{"formula": "chromium hexafluoride", "sg": "R-3", "case": "at 6 GPa", "xc": "r²SCAN50", "theoretical band gap Eg [eV]": 5.91}
{"formula": "FeCr3Mo2", "sg": "R-3m", "xc": "optPBE-vdW", "remark": "doubtful: it includes the strain energy of another functional's geometry", "E_f [eV/atom]": 0.08}
{"formula": "AlY4P5", "sg": "I4/m", "xc": "r2SCAN meta-GGA", "E_f [eV/atom]": -1.48}
{"formula": "Ga2BaSe4", "sg": "Cccm", "case": "+1.5% biaxial strain in the (010) plane", "xc": "DFT (PBEsol)", "me* [m0]": 0.37}
{"formula": "ZrTi2SnSe8", "sg": "P2", "xc": "r²SCAN+rVV10", "remark": "doubtful: it includes the strain energy of another functional's geometry", "E_f [eV/atom]": -1.10}
{"formula": "Al4IrRh3", "sg": "P4/mmm", "case": "+2% biaxial strain in the (110) plane", "xc": "r2SCAN meta-GGA", "unit cell dimension a [angstrom]": 2.988, "c lattice constant [angstrom]": 12.18, "crystal density [g cm⁻³]": 9.305, "mean nearest-neighbor separation [angstrom]": 2.571, "shortest Al–X distance (X in the first shell) [angstrom]": 2.568, "longest Al bond length in the first coordination shell [angstrom]": 2.645}
{"formula": "B1 rubidium fluoride", "case": "-2% uniaxial strain along [110]", "xc": "DFT (PBEsol)", "average volume per atom [A^3/atom]": 21.9, "experimental value": "unstrained RbF (Fm-3m): volume = 22.43 Å³/atom (diffraction)"}
{"formula": "Ga2CS", "sg": "I-42d", "xc": "SevenNet-l3i5 (machine-learned potential)", "incompressibility [GPa]": 91}
{"formula": "FeSi5", "sg": "I4/mcm", "xc": "r2SCAN meta-GGA", "C33 [GPa]": 362.9, "C44 [GPa]": 32.65, "Poisson's ratio (Hill)": 0.324, "vL (polycrystal) [km/s]": 7.340, "S-wave velocity of the polycrystalline material [km/s]": 3.745, "Debye temperature from elastic constants [K]": 532.4}
{"formula": "Zn4Ag5Nb", "sg": "P4/mmm", "xc": "PET-OMat-S (machine-learned potential)", "C44 [GPa]": 48.80, "Poisson's ratio (Hill)": 0.383, "vL (polycrystal) [km/s]": 3.772, "S-wave velocity of the polycrystalline material [km/s]": 1.642, "Debye temperature from elastic constants [K]": 217.0}
{"formula": "Bi2AuF8", "sg": "C2/m", "xc": "WC", "average volume per atom [A^3/atom]": 13.9}
{"formula": "Mg2Cd3S4Se", "sg": "Imm2", "xc": "DFT (PBEsol)", "harmonic mean of the directional hole effective masses [m0]": 0.435}
{"formula": "V3TaTi2C4", "sg": "P-3m1", "xc": "DFT (PBEsol)", "remark": "doubtful: the cell is unstable against strain in DFT", "C11 [GPa]": 391.8, "C12 [GPa]": 72.16, "C13 [GPa]": 106.3, "C33 [GPa]": 355.3, "C44 [GPa]": -197.0}
{"formula": "PtSr2H4", "sg": "I4/mmm", "xc": "HSE06 hybrid DFT", "theoretical smallest direct gap [eV]": 1.876}
{"formula": "Sn3Br4I2", "sg": "P-3m1", "xc": "r²SCAN+rVV10", "me* [m0]": 0.53}
{"formula": "V4ZrC4", "sg": "I4/m", "xc": "N12", "E_f [eV/atom]": -0.58}
{"formula": "LaBaNaBr6", "sg": "P3", "xc": "evGW0@r²SCAN", "theoretical band gap Eg [eV]": 6.66}
{"formula": "Fe3Mn", "sg": "P6_3/mmc", "xc": "MEAM (force field)", "remark": "without LO-TO splitting", "top zone-centre optical mode [cm^-1]": 249}
{"formula": "PdMg2O4", "sg": "Cmmm", "xc": "r2SCAN meta-GGA", "harmonic mean of the directional hole effective masses [m0]": 1.913}
{"formula": "Mn2CoGe", "sg": "P4/mmm", "case": "+3% biaxial strain in the (001) plane, other dimensions held", "xc": "DFT (PBEsol)", "mean nearest-neighbor separation [angstrom]": 2.581, "shortest Co–X distance (X in the first shell) [angstrom]": 2.581, "longest Co bond length in the first coordination shell [angstrom]": 2.604}
{"formula": "V3Co4Ge2Si2", "sg": "Immm", "xc": "HSE06 hybrid DFT", "theoretical band gap Eg [eV]": 0.00}
{"formula": "CuPt4CoRu2", "sg": "P4/mmm", "case": "-0.5% biaxial strain in the (001) plane", "xc": "HSE06 hybrid DFT", "D(E) averaged from about 0.2 eV below to about 0.2 eV above EF [states/eV per atom]": 0.481, "spin polarisation near the Fermi level [%]": 15.95, "largest single-site spin moment (m_max) [Bohr magnetons]": 2.393}
{"formula": "YLuCl2Br4", "sg": "C2", "case": "+0.75% biaxial strain in the (001) plane", "xc": "rev-vdW-DF2", "energy difference ΔE with respect to the unstrained lattice [meV atom⁻¹]": 0.324, "average in-plane stress (σxx + σyy)/2 (tensile > 0) [GPa]": 0.293}
{"formula": "Sm2CN2O2", "sg": "P-3m1", "xc": "r2SCAN meta-GGA", "magnetization M [μ_B/atom]": 1.43}